First-principles data

HSE06+D3 run on triclinic C14H12Cl6Si2 (P-1, No. 2) finished: d_max from C to its first coordination shell = 1.512 angstrom
SevenNet-0+D3(BJ) (machine-learned potential) run on trigonal Rb2ReF6 (P-3m1, No. 164), on the lattice of K2ReF6 finished: bulk modulus B = 49 GPa
LDA run on trigonal AgCuCl6 (P312, No. 149) finished: E_f = -0.49 eV/atom
MACE-MPA-0 (machine-learned potential) run on tetragonal CrRhPtPd (P4mm, No. 99), +1.5% biaxial strain in the (100) plane finished: cell volume per atom = 14.7 Å^3/atom
PBEsol run on monoclinic CoPtCu5 (Cm, No. 8), -1% biaxial strain in the (001) plane finished: density of states within about 0.2 eV of the Fermi energy = 0.714 states/eV per atom, electron spin polarization in an energy window around EF = -52.15 %, highest spin moment of any atom = 1.557 μ_B, E_strain = 2.201 meV/atom, average of the two in-plane principal stresses (tension taken as positive) = -2.994 GPa
r2SCAN run on α-TeO2 (P41212), +2% biaxial strain in the (001) plane finished: cell volume per atom = 15.4 Å^3/atom [lab value: unstrained TeO2 (P41212): volume 14.66 Å³/atom (diffraction)]
PBEsol run on InGaAlSb3 (P3m1) finished: frequency of the lowest Γ-point optical mode (negative values denote imaginary frequencies) = 33.29 1/cm
SevenNet-l3i5 (machine-learned potential) run on orthorhombic Nb3W3Mo2 (Cmm2, No. 35), +3% uniaxial strain along [100] finished: E_strain = 7.707 meV/atom, applied uniaxial stress (σ > 0 for tension) = 4.820 GPa